Q: What does PBEsol+D3 give for Cu2GaAlTe4 (I-4)?
A: The hole effective mass (harmonic mean over directions) is 0.193 m_0.

Q: What does r2SCAN give for Ga4Br7 (R-3m) (remark: doubtful)?
A: The hole effective mass (harmonic mean over directions) is 2.481 m_0.

Task: estimate the GW (G0W0@PBE) result for cubic O3SrTi (Pm-3m, #221).
Answer: theoretical Eg (direct) 3.710 eV
In the lab, O3SrTi (Pm-3m) shows a smallest direct gap of 3.75 eV (perovskite, ellipsometry).

Task: estimate the r2SCAN result for PbZnTe2 (P-4m2).
Answer: average volume per atom 37 Å^3/atom